Computed values

## CuAu-ordered CuInS2 (P-4m2)
B3LYP results
calculated electronic band gap: 1.5 eV
experiment: CuInS2 (chalcopyrite, I-42d): band gap = 1.5 eV

## Ir4Rh (I4/m), (110) surface, 8.5 Å film
DFT-PBEsol results
calculated electronic band gap: 0.0 eV

## Sc6Sn2Si (P-62m), (10-10)-oriented surface, 19.9 Å thick film
DFT-HSE06 results
calculated electronic band gap: 0.0 eV

## Mg2PbS3 (P-3m1), (11-20) surface, 9.5 Å film
HISS results
calculated electronic band gap: 1.7 eV

## RbAgH2Br4 (I222), (010)-oriented surface, 12.1 Å thick film
DFT-HSE06 results
calculated electronic band gap: 4.4 eV

## ScInAl (P-6m2)
DFT-PBEsol results
calculated electronic band gap: 0.0 eV

## SrZnSb2 (I4/mmm), (100) surface, 4.4 Å film
DFT-PBEsol results
calculated electronic band gap: 0.2 eV

## In2PSb (P-3m1), (10-10) surface, 6.9 Å film
HISS results
calculated electronic band gap: 0.0 eV

## Sc4Ru2ZnGa (R-3m), (11-20)-oriented surface, 4.6 Å thick film
DFT-HSE06 results
calculated electronic band gap: 0.0 eV

## Sr4Au6AlGa (Fmm2)
DFT-r2SCAN results
calculated electronic band gap: 0.0 eV

## TaMo8 (I4/mmm), (110)-oriented surface, 13.3 Å thick film
HSE12s results
calculated electronic band gap: 0.0 eV

## Sn5SiN8 (Pm)
DFT-HSE06 results
calculated electronic band gap: 1.9 eV

## Sc4ZrAg5 (P4/mmm), (110)-oriented surface, 9.5 Å thick film
DFT-r2SCAN results
calculated electronic band gap: 0.0 eV

## LaPtGa2Al4 (P4/mmm)
DFT-HSE06 results
calculated electronic band gap: 0.0 eV

## MoIr8, (100) film, about 8 Å thick ({110} on the underlying cubic axes)
DFT-HSE06 results
calculated electronic band gap: 0.0 eV

## ScVO4 (Cmcm)
PBEsol+DMFT results
calculated electronic band gap: 4.0 eV
experiment: ScVO4 (I41/amd): optical gap = 3.49 eV (77 K, lowest band of the luminescence excitation spectrum)